formula, space group, theory, shear elastic modulus [GPa], Young's modulus of elasticity [GPa], experiment
titanium nitride (Ti4N5), I4/m, r²SCAN, 168, 408, -
johannsenite (CaMnSi2O6), -, r²SCAN+U, 58, 147, -
antimony tritelluride, Pnma, r²SCAN+rVV10, 9, 23, "Sb2Te3 (R-3m): shear modulus = 18 GPa (polycrystal, 300 K, resonant ultrasound), Young's modulus = 45 GPa (polycrystal, 300 K, resonant ultrasound)"
barium zinc nitride (Ba2ZnN2), I4/mmm, r²SCAN, 25, 65, -
Be4Te3Se, P-4m2, r²SCAN+rVV10, 46, 111, -
intermetallic GdIr, Cmcm, r²SCAN, 35, 96, -
stannite CuZn2InS4, I-42m, r²SCAN, 31, 83, -
inverse spinel nickel gallium oxide, Imma, r²SCAN+U, 94, 245, -
intermetallic LuIr7, Fm-3m, r²SCAN, 191, 475, -
praseodymium tungsten carbide (Pr2WC2), P42/mnm, r²SCAN, 70, 180, -
intermetallic Sc3Ir2Cu, P-3m1, r²SCAN, 56, 149, -
potassium terbium chloride (K3TbCl6), P21/c, r²SCAN, 7, 19, -
intermetallic YCu4Hg, F-43m, r²SCAN, 52, 136, -
Cs2AsTe3, P21/c, r²SCAN+rVV10, 7, 18, -
Ti5GeSi2, I4/mcm, r²SCAN, 90, 223, -
intermetallic Tb2RhAl3, R-3m, r²SCAN, 61, 153, -
manganese vanadium oxide (MnV2O5), Cmcm, r²SCAN, 31, 86, -
magnesium molybdenum nitride (Mg3MoN4), Pmn21, r²SCAN+rVV10, 59, 153, -
hafnium zirconate, P21, r²SCAN, 112, 287, -
magnesium zinc nitride (Mg5ZnN4), Pmmn, r²SCAN+rVV10, 67, 171, -
KBaBAs2O8, Cc, r²SCAN, 26, 68, -
lithium orthotitanate, Cmcm, r²SCAN+rVV10, 46, 117, -
barium magnesium iridium oxide (Ba3MgIr2O9), P63/mmc, r²SCAN, 59, 152, -
manganese germanide (MnGe2), I4/mcm, r²SCAN, 66, 158, -